formula & symmetry & theory & remark & result & experiment \\
\hline
Al4SiC4 & P63mc & HSE06 hybrid DFT & - & theoretical band gap 1.05 eV & band gap 2.4 eV (hexagonal, single crystal, UV-Vis-NIR transmittance) \\
Ce2TiN3 & Immm & DFT (PBE) & - & theoretical band gap 0.00 eV & - \\
BaMo6S8 & R-3 & DFT (PBEsol) & - & formation energy from the elements -0.99 eV per atom & - \\
Cu$_{3}$Fe$_{3}$Ge$_{2}$S$_{10}$ & P1, No. 1 & r2SCAN meta-GGA & - & formation energy from the elements -0.42 eV per atom & - \\
Ta-Zn-Al compound Ta$_{2}$ZnAl$_{3}$ & P6$_{3}$/mmc, No. 194 & r2SCAN meta-GGA & - & bulk modulus K 166 GPa & - \\
sodium iron oxide NaFeO$_{2}$ & I$\bar{4}$2d, No. 122 & r2SCAN linear response & - & magnon bandwidth from linear-response theory 163 meV; paramagnetic Curie temperature θ$_{p}$ from linear-response theory -1348 K; magnon velocity from linear response 51.5 km s⁻¹; linear-response MFA antiferromagnetic transition temperature T_N 1441 K & - \\
Na2CdO2 & C2 & DD-r2SCANH with spin-orbit coupling & - & offset of the lowest direct gap above the band gap computed with DD-r²SCANH 0.00 eV & - \\
Eu3IBrF4 & I4mm & r2SCAN+rVV10 & - & average volume per atom 20.9 A^3/atom & - \\
lithium gold fluoride LiAuF$_{6}$ & R$\bar{3}$c, No. 167 & r2SCAN meta-GGA & - & magnetic moment 0.00 μB/atom & - \\
TlInI2 & Amm2 & DD-RSH-CAM with spin-orbit coupling & - & theoretical band gap 1.76 eV & - \\
orthorhombic perovskite KNbO$_{3}$ & - & HSE06 hybrid DFT & - & theoretical band gap 3.42 eV & - \\
rubidium copper titanium fluoride Rb$_{2}$CuTi$_{2}$F$_{12}$ & P2$_{1}$, No. 4 & r2SCAN+U & - & formation energy from the elements -3.24 eV per atom & - \\
RbAuTeO$_{6}$ & Imma, No. 74 & HSE06 hybrid DFT & - & theoretical band gap 2.01 eV & - \\
MgHfSn & P63/mmc & r2SCAN meta-GGA & - & modulus of elasticity in shear 38 GPa; Young modulus 100 GPa & - \\
W2FeNiB2 & Pmn21 & r2SCAN meta-GGA & - & highest magnetic moment on any atom 1.75 μ_B; spontaneous magnetization 0.00 T; absolute spin polarisation at the Fermi level 0.0 %; energy advantage of parallel spin alignment over the best alternative arrangement -23 meV per magnetic atom & - \\
NaVN2 & Pna21 & r2SCAN meta-GGA & - & formation energy from the elements -0.93 eV per atom & - \\
manganese sulfide MnS & P4/nmm, No. 129 & DFT (PBE) & - & average volume per atom 23.3 A^3/atom & MnS (F-43m): volume 21.95 Å³/atom (diffraction) \\
Cu$_{2}$SeS$_{3}$ & R$\bar{3}$, No. 148 & r2SCAN+rVV10 & - & formation energy from the elements -0.18 eV per atom & - \\
Pt-Au-In compound Pt$_{2}$Au$_{7}$In$_{3}$ & P4/mmm, No. 123 & r2SCAN meta-GGA & - & average volume per atom 17.8 A^3/atom & - \\
Na2SbO3 & C2/m & r2SCAN meta-GGA & - & magnetic moment 0.00 μB/atom & - \\
tetragonal H5 Li3 Mn1 & P4/mbm & r2SCAN meta-GGA & - & crystal density 1.84 g/cm3; formation energy ΔE$_{cp}$ relative to the most competing phases 66 meV atom⁻¹; cohesive energy E$_{c}$ 2.44 eV per atom; N(E$_{F}$) 0.16 per eV per atom & - \\
MgInGaTe4 & P3m1 & HSEsol & - & theoretical band gap 0.59 eV & - \\
uranium ruthenium antimonide URuSb & P$\bar{6}$2m, No. 189 & r2SCAN meta-GGA & the magnetic order is undecided & magnetic moment 0.75 μB/atom & - \\
lithium ruthenium oxide LiRuO$_{3}$ & P6$_{3}$22, No. 182 & r2SCAN meta-GGA & - & highest magnetic moment on any atom 1.20 μ_B; spontaneous magnetization 0.00 T; absolute spin polarisation at the Fermi level 0.0 %; energy advantage of parallel spin alignment over the best alternative arrangement -181 meV per magnetic atom & - \\